At the rVV10 level, Sn₂VHfS₈ (P3m1) (ferromagnetic (101̄0) sheets with alternating magnetization) shows a density ρ of 4.520 g/cm3 and a mean distance to the closest neighbouring atom of 2.529 Å.

According to r2SCAN, Ni7Pd9 (I4/mmm) has a density ρ of 10.74 g/cm3, a mean distance to the closest neighbouring atom of 2.578 Å and a mean distance between the nickel site and the 12 closest atoms of 2.654 Å.

At the PBEsol level, CoAgO₂ (R3̄m) shows a density ρ of 7.960 g/cm3, a mean distance to the closest neighbouring atom of 2.074 Å, an a-axis length of 2.801 Å, a lattice constant c of 18.31 Å and a mean distance between the silver site and the 6 closest atoms of 2.631 Å. When it is measured, a = 2.873, c = 18.336 Å (3-layer polytype, powder).

At the r2SCAN level, CdAuGa (Pnma) shows a density ρ of 11.02 g/cm3, a mean distance to the closest neighbouring atom of 2.737 Å, an a-axis length of 6.766 Å, a b of 3.986 Å, a lattice constant c of 8.476 Å and a mean distance between the cadmium site and the 16 closest atoms of 3.269 Å.

At the r2SCAN level, VSn₃N (C2/m) (remark: doubtful: the cells may differ in a second way, such as a distortion that only some of them made, so their differences needn't come from the stated change) shows a density ρ of 6.528 g/cm3, a mean distance to the closest neighbouring atom of 2.314 Å, an a-axis length of 9.408 Å, a b of 8.771 Å, a lattice constant c of 6.285 Å and a ∠(a, c) of the conventional cell of 124.3 degrees.

According to r2SCAN, YAgS₂ (Amm2) has a density ρ of 4.731 g/cm3, a mean distance to the closest neighbouring atom of 2.585 Å, an a-axis length of 8.234 Å, a b of 10.77 Å, a lattice constant c of 8.260 Å and a mean first-shell distance ⟨R⟩ for the Y site of 2.709 Å.

At the r2SCAN level, Zn₂Au₂LaCd (P3̄m1) shows a density ρ of 10.36 g/cm3, a mean distance to the closest neighbouring atom of 2.771 Å, an a-axis length of 4.504 Å, a lattice constant c of 7.078 Å and a mean distance between the cadmium site and the 12 closest atoms of 2.981 Å.

At the r2SCAN level, IrCo3Ni3 (R3m) shows a density ρ of 11.31 g/cm3, a mean distance to the closest neighbouring atom of 2.470 Å, an a-axis length of 2.550 Å, a lattice constant c of 42.64 Å and a mean distance between the iridium site and the 12 closest atoms of 2.587 Å.

According to PBEsol, Au4SnSb (P4mm) has a density ρ of 14.05 g/cm3, a mean distance to the closest neighbouring atom of 2.765 Å, an a-axis length of 4.240 Å, a lattice constant c of 6.763 Å and a mean first-shell distance ⟨R⟩ for the Au site of 2.936 Å.

According to r2SCAN, V₂PbO₆ (Pmma) has a density ρ of 6.295 g/cm3, a mean distance to the closest neighbouring atom of 1.910 Å, an a-axis length of 9.914 Å, a b of 3.653 Å, a lattice constant c of 5.900 Å and a mean distance between the vanadium site and the 6 closest atoms of 1.865 Å. Experimentally, V2PbO6 (Pnma) has a density of 5.88 g/cm³.

At the r2SCAN level, BiPb₄SbBr₂ (P1̄) shows a density ρ of 8.000 g/cm3, a mean distance to the closest neighbouring atom of 3.179 Å, an a-axis length of 9.140 Å, a b of 9.165 Å and a lattice constant c of 9.171 Å.

According to PBEsol, Mn3Co4 (I4/mmm) has a density ρ of 8.658 g/cm3, a mean distance to the closest neighbouring atom of 2.418 Å, an a-axis length of 2.803 Å, a lattice constant c of 19.56 Å and a mean distance between the manganese site and the 8 closest atoms of 2.422 Å.